DFT results

We ran r²SCAN+rVV10 on SnTeO₄ (C2) and found that its theoretical band gap is 2.38 eV. We ran r²SCAN+rVV10 on Co₂La₂S₅ (Pbam) and found that its net magnetic moment is 0.00 μB per atom. We ran r²SCAN+rVV10 on CoMgSb₂ (P3) (remark: the magnetic order is undecided) and found that its net magnetic moment is 0.23 μB per atom. When RuTi₃O₈ (Cm) is calculated with r²SCAN+U, the shear modulus is 110 GPa and the Young's modulus is 287 GPa. We ran HSE06 on K₂NiC₂₅NPF₁₀ (P1) and found that its theoretical band gap is 0.33 eV. We ran HSE06 on TeS₂ (tellurium disulfide) (C2) and found that its theoretical band gap is 1.86 eV. We ran r²SCAN on Mg₂Gd₂O₅ (Pnma) and found that its volume is 12.9 Å³ per atom. When Zr₂LiS₃ (P6₃/mmc) is calculated with r²SCAN, the formation energy is -1.79 eV per atom. When CoPd₂Sb (Fm3̄m) (double counting: fixed, bands: r2scan, kelvin: 600) is calculated with r²SCAN+DMFT at 600 K with a fixed double counting, the magnetic ions' share of the states at the poorer edge of the gap by DMFT, taken as 0 if there is no gap or a wide band sets it is 0.00 %. We ran HSE06 with spin-orbit coupling on Pd₃Si₂S₆ (R3̄m) and found that its theoretical band gap is 2.40 eV. We ran r²SCAN+rVV10 on the (101) BiPt₂NaFr₃Sb₃ surface (Pm) (remark: may be polar) and found that its surface energy is 0.30 J/m². When Zn3InN3 (P-4m2) is calculated with r²SCAN, the net magnetic moment is 0.00 μB per atom. When CrGe2 (I4/mcm) is calculated with r²SCAN, the bulk modulus is 70 GPa. We ran r²SCAN on Ge₃N₄ (trigermanium tetranitride) (Imma) and found that its density is 6.52 g/cm³, its energy above competing phases is 147 meV/atom and its cohesive energy is 4.42 eV/atom. Experimentally, Ge3N4 (hexagonal) has a density of 5.25 g/cm³ (powder, 298 K). We ran r²SCAN on TiNbMn3Fe (P63mc) and found that its largest atomic moment is 2.33 μB, its magnetisation is 0.00 T and its size of the spin polarisation at Fermi level is 0.00 %. When ScOsO4 (P21212) is calculated with r²SCAN, the net magnetic moment is 0.00 μB per atom. We ran r²SCAN on NiBa₂Ge₂P₅ (P1̄) and found that its formation energy is -0.62 eV per atom. We ran r²SCAN+rVV10 on Bi₃Cu (P3̄) and found that its formation energy is 0.10 eV per atom. We ran r²SCAN on Sn₄Au₃Na (P6₃mc) and found that its net magnetic moment is 0.00 μB per atom. When Sn₃AlSb₃ (P3m1) is calculated with r²SCAN+rVV10, the density is 6.00 g/cm³, the energy above competing phases is 17 meV/atom and the states at Fermi level is 0.30 per eV per atom. When the (100) surface of Mg2CrO4 (Fd-3m) is calculated with r²SCAN, the surface energy is 1.40 J/m². When full-Heusler VMn₂Si (double counting: fixed, bands: r2scan, kelvin: 600) is calculated with r²SCAN+DMFT at 600 K with a fixed double counting, paramagnetic, the paramagnet's gap by DMFT is 0.0 eV, the mass enhancement by DMFT is 1.38, the electronic heat capacity coefficient γ by DMFT, per formula unit is 9.6 mJ/(mol K²), the lasting local moment by DMFT is 0.28 μB and the instantaneous local moment by DMFT is 1.82 μB. We ran HSE06 with spin-orbit coupling on Bi₄O₇ (P1̄) and found that its theoretical band gap is 2.14 eV. In the lab, it shows a band gap of 1.82 eV (powder, UV-vis diffuse reflectance). When NiMg₄O₅ (I4/m) is calculated with r²SCAN+U, the volume is 9.2 Å³ per atom.